First-principles data

When RbLiSnCl6 (P312) (-1.6% biaxial strain in the (0001) plane) is calculated with HSE06, the lattice parameter a is 6.482 Å, the c is 7.469 Å, the D_calc is 2.590 g/cm^3, the average nearest-neighbour interatomic distance is 2.554 Å, the shortest Sn nearest-neighbour distance is 2.444 Å and the longest Sn bond length in the first coordination shell is 2.444 Å.
When LiAgGa2Se4 (I-4) is calculated with SG4, the me* is 0.14 m₀.
When MgZn7O8 (P3m1) is calculated with r2SCAN+D3(BJ), the average ε∞ is 4.052 and the zero-frequency electronic refractive index (directional average) is 2.013.
We ran MACE-MPA-0 (machine-learned potential) on LiZrBi (P4/nmm) (on the lattice of ScZrBi) and found that its lowest optical-branch frequency at the BZ center (negative for an imaginary mode) is 54.94 1/cm.
We ran BEEF-vdW on MgHfZn2 (Fm-3m) (on the lattice of MgTiZn2) and found that its calculated bandgap is 0.00 eV.
We ran HSE06 on ZrS (P4/nmm) (-1% biaxial strain in the (001) plane) and found that its volume per atom is 17.5 Å3/atom. Experiment gives unstrained ZrS (P4/nmm) a volume of 19.88 Å³/atom (diffraction).
When TiW4 (R-3m) is calculated with HSE06 (remark: without LO-TO splitting), the highest Γ-point phonon frequency is 296 1/cm.
When Ca2La4Sn2PN (I4/mmm) is calculated with SevenNet-l3i5 (machine-learned potential), the formation enthalpy is -0.94 eV per atom.